Calculated properties

Compound	Space group	measured	Functional	Result
beta-aluminum fluoride	-	-	DFT (r2SCAN)	mean linear thermal expansion coefficient at room temperature within the full quasi-harmonic approximation (r2SCAN) 11.0 ppm/°C; fraction of the positive contribution to thermal expansion canceled by modes with negative Grüneisen parameters at room temperature (r2SCAN) 2 %
orthorhombic ErCu6Al6	Immm	-	DFT (r2SCAN)	mean linear thermal expansion coefficient at room temperature within the full quasi-harmonic approximation (r2SCAN) 13.9 ppm/°C; fraction of the positive contribution to thermal expansion canceled by modes with negative Grüneisen parameters at room temperature (r2SCAN) 0.00 %
monoclinic Sc3Se4	C2/m	-	DFT (r2SCAN)	mean linear thermal expansion coefficient at room temperature within the full quasi-harmonic approximation (r2SCAN) 13.7 ppm/°C; fraction of the positive contribution to thermal expansion canceled by modes with negative Grüneisen parameters at room temperature (r2SCAN) 0.00 %
LaB2C	R-3m	-	DFT (r2SCAN)	mean linear thermal expansion coefficient at room temperature within the full quasi-harmonic approximation (r2SCAN) 7.0 ppm/°C; fraction of the positive contribution to thermal expansion canceled by modes with negative Grüneisen parameters at room temperature (r2SCAN) 0.00 %
monoclinic Zr6N5	C2/m	-	DFT (r2SCAN)	mean linear thermal expansion coefficient at room temperature within the full quasi-harmonic approximation (r2SCAN) 6.6 ppm/°C; fraction of the positive contribution to thermal expansion canceled by modes with negative Grüneisen parameters at room temperature (r2SCAN) 0.00 %
9R-barium manganite	-	-	DFT (r2SCAN)	mean linear thermal expansion coefficient at room temperature within the full quasi-harmonic approximation (r2SCAN) 11.5 ppm/°C; fraction of the positive contribution to thermal expansion canceled by modes with negative Grüneisen parameters at room temperature (r2SCAN) 0.00 %
Zn3V2O8	Cmce	linear thermal expansion coefficient 18.1 10⁻⁶/K (298 to 873 K, mean coefficient)	DFT (r2SCAN)	mean linear thermal expansion coefficient at room temperature within the full quasi-harmonic approximation (r2SCAN) 11.2 ppm/°C; fraction of the positive contribution to thermal expansion canceled by modes with negative Grüneisen parameters at room temperature (r2SCAN) 0.00 %
La2YO3	P-3m1	-	r²SCAN+rVV10	mean linear thermal expansion coefficient at room temperature within the full quasi-harmonic approximation (r2SCAN) 10.3 ppm/°C; fraction of the positive contribution to thermal expansion canceled by modes with negative Grüneisen parameters at room temperature (r2SCAN) 0.00 %
orthorhombic Y3Ge5	-	-	DFT (r2SCAN)	mean linear thermal expansion coefficient at room temperature within the full quasi-harmonic approximation (r2SCAN) 15.5 ppm/°C; fraction of the positive contribution to thermal expansion canceled by modes with negative Grüneisen parameters at room temperature (r2SCAN) 0.00 %
ferroelectric lithium niobate	R3c	linear thermal expansion coefficient 11.1 10⁻⁶/K (polycrystal, 293 K)	DFT (r2SCAN)	mean linear thermal expansion coefficient at room temperature within the full quasi-harmonic approximation (r2SCAN) 14.0 ppm/°C; fraction of the positive contribution to thermal expansion canceled by modes with negative Grüneisen parameters at room temperature (r2SCAN) 0.00 %; minimum principal CTE α_min at room temperature (r2SCAN) 6.0 ppm/°C; highest linear thermal expansivity over all directions at room temperature from r2SCAN 16.5 ppm/°C
La2Zr2O7	Fd-3m	linear thermal expansion coefficient 9.1 10⁻⁶/K (pyrochlore, 293 to 1273 K, mean value)	DFT (r2SCAN)	mean linear thermal expansion coefficient at room temperature within the full quasi-harmonic approximation (r2SCAN) 10.5 ppm/°C; fraction of the positive contribution to thermal expansion canceled by modes with negative Grüneisen parameters at room temperature (r2SCAN) 0.00 %
Na2Ca3Al2F14	I213	-	r²SCAN+rVV10	mean linear thermal expansion coefficient at room temperature within the full quasi-harmonic approximation (r2SCAN) 20.0 ppm/°C; fraction of the positive contribution to thermal expansion canceled by modes with negative Grüneisen parameters at room temperature (r2SCAN) 0.00 %
orthorhombic copper germanium selenide	Imm2	linear thermal expansion coefficient 8.4 10⁻⁶/K (300 K)	DFT (r2SCAN)	mean linear thermal expansion coefficient at room temperature within the full quasi-harmonic approximation (r2SCAN) 12.0 ppm/°C; fraction of the positive contribution to thermal expansion canceled by modes with negative Grüneisen parameters at room temperature (r2SCAN) 7 %
cubic perovskite barium stannate	-	linear thermal expansion coefficient 9.3 10⁻⁶/K (ceramic, 300 to 1773 K, 95% dense, dilatometry)	DFT (r2SCAN)	mean linear thermal expansion coefficient at room temperature within the full quasi-harmonic approximation (r2SCAN) 9.5 ppm/°C; fraction of the positive contribution to thermal expansion canceled by modes with negative Grüneisen parameters at room temperature (r2SCAN) 0.00 %
monoclinic SrLaMgRuO6	Pc	-	DFT (r2SCAN)	mean linear thermal expansion coefficient at room temperature within the full quasi-harmonic approximation (r2SCAN) 8.3 ppm/°C; fraction of the positive contribution to thermal expansion canceled by modes with negative Grüneisen parameters at room temperature (r2SCAN) 0.00 %
tetragonal Sc3MgRu2	P4/mmm	-	DFT (r2SCAN)	mean linear thermal expansion coefficient at room temperature within the full quasi-harmonic approximation (r2SCAN) 10.1 ppm/°C; fraction of the positive contribution to thermal expansion canceled by modes with negative Grüneisen parameters at room temperature (r2SCAN) 0.00 %
trigonal YHf2N3	P-3m1	-	DFT (r2SCAN)	mean linear thermal expansion coefficient at room temperature within the full quasi-harmonic approximation (r2SCAN) 6.9 ppm/°C; fraction of the positive contribution to thermal expansion canceled by modes with negative Grüneisen parameters at room temperature (r2SCAN) 0.00 %
FeGaTeO6	P-31c	-	DFT (r2SCAN)	mean linear thermal expansion coefficient at room temperature within the full quasi-harmonic approximation (r2SCAN) 7.7 ppm/°C; fraction of the positive contribution to thermal expansion canceled by modes with negative Grüneisen parameters at room temperature (r2SCAN) 0.00 %
columbite magnesium niobate	-	-	DFT (r2SCAN)	mean linear thermal expansion coefficient at room temperature within the full quasi-harmonic approximation (r2SCAN) 6.4 ppm/°C; fraction of the positive contribution to thermal expansion canceled by modes with negative Grüneisen parameters at room temperature (r2SCAN) 1 %
pyroxene-type BiGaO3	-	-	DFT (r2SCAN)	mean linear thermal expansion coefficient at room temperature within the full quasi-harmonic approximation (r2SCAN) 5.6 ppm/°C; fraction of the positive contribution to thermal expansion canceled by modes with negative Grüneisen parameters at room temperature (r2SCAN) 3 %
tetragonal Sr2ZnGe2O7	P-421m	-	DFT (r2SCAN)	mean linear thermal expansion coefficient at room temperature within the full quasi-harmonic approximation (r2SCAN) 10.9 ppm/°C; fraction of the positive contribution to thermal expansion canceled by modes with negative Grüneisen parameters at room temperature (r2SCAN) 0.00 %
orthorhombic La2Au3Sb	Pmm2	-	r²SCAN+rVV10	mean linear thermal expansion coefficient at room temperature within the full quasi-harmonic approximation (r2SCAN) 12.8 ppm/°C; fraction of the positive contribution to thermal expansion canceled by modes with negative Grüneisen parameters at room temperature (r2SCAN) 2 %
quadruple perovskite SrCu3Sn4O12	-	-	DFT (r2SCAN)	mean linear thermal expansion coefficient at room temperature within the full quasi-harmonic approximation (r2SCAN) 6.1 ppm/°C; fraction of the positive contribution to thermal expansion canceled by modes with negative Grüneisen parameters at room temperature (r2SCAN) 0.00 %
tetragonal Zr2Ge	I4/mcm	-	r²SCAN+rVV10	mean linear thermal expansion coefficient at room temperature within the full quasi-harmonic approximation (r2SCAN) 7.6 ppm/°C; fraction of the positive contribution to thermal expansion canceled by modes with negative Grüneisen parameters at room temperature (r2SCAN) 0.00 %
rhombohedral TiNb2C2	R-3m	-	DFT (r2SCAN)	mean linear thermal expansion coefficient at room temperature within the full quasi-harmonic approximation (r2SCAN) 5.2 ppm/°C; fraction of the positive contribution to thermal expansion canceled by modes with negative Grüneisen parameters at room temperature (r2SCAN) 0.00 %
orthorhombic MgGaO(BO3)	Pnma	-	DFT (r2SCAN)	mean linear thermal expansion coefficient at room temperature within the full quasi-harmonic approximation (r2SCAN) 9.2 ppm/°C; fraction of the positive contribution to thermal expansion canceled by modes with negative Grüneisen parameters at room temperature (r2SCAN) 0.00 %; minimum principal CTE α_min at room temperature (r2SCAN) 2.9 ppm/°C; highest linear thermal expansivity over all directions at room temperature from r2SCAN 14.0 ppm/°C
orthorhombic TiIrSi	Pnma	-	DFT (r2SCAN)	mean linear thermal expansion coefficient at room temperature within the full quasi-harmonic approximation (r2SCAN) 7.8 ppm/°C; fraction of the positive contribution to thermal expansion canceled by modes with negative Grüneisen parameters at room temperature (r2SCAN) 0.00 %
Bi2Mg4O9	P-3c1	-	DFT (r2SCAN)	mean linear thermal expansion coefficient at room temperature within the full quasi-harmonic approximation (r2SCAN) 8.7 ppm/°C; fraction of the positive contribution to thermal expansion canceled by modes with negative Grüneisen parameters at room temperature (r2SCAN) 0.00 %
inverse spinel zinc orthostannate	P4122	-	DFT (r2SCAN)	mean linear thermal expansion coefficient at room temperature within the full quasi-harmonic approximation (r2SCAN) 7.5 ppm/°C; fraction of the positive contribution to thermal expansion canceled by modes with negative Grüneisen parameters at room temperature (r2SCAN) 0.00 %
zircon-type hafnium silicate	-	linear thermal expansion coefficient 3.6 10⁻⁶/K (298 to 1573 K, XRD)	DFT (r2SCAN)	mean linear thermal expansion coefficient at room temperature within the full quasi-harmonic approximation (r2SCAN) 2.8 ppm/°C; fraction of the positive contribution to thermal expansion canceled by modes with negative Grüneisen parameters at room temperature (r2SCAN) 15 %
monoclinic Bi4As3Se	Pm	-	r²SCAN+rVV10	mean linear thermal expansion coefficient at room temperature within the full quasi-harmonic approximation (r2SCAN) 20.5 ppm/°C; fraction of the positive contribution to thermal expansion canceled by modes with negative Grüneisen parameters at room temperature (r2SCAN) 3 %
SrNb8O14	Pbam	-	DFT (r2SCAN)	mean linear thermal expansion coefficient at room temperature within the full quasi-harmonic approximation (r2SCAN) 6.8 ppm/°C; fraction of the positive contribution to thermal expansion canceled by modes with negative Grüneisen parameters at room temperature (r2SCAN) 0.00 %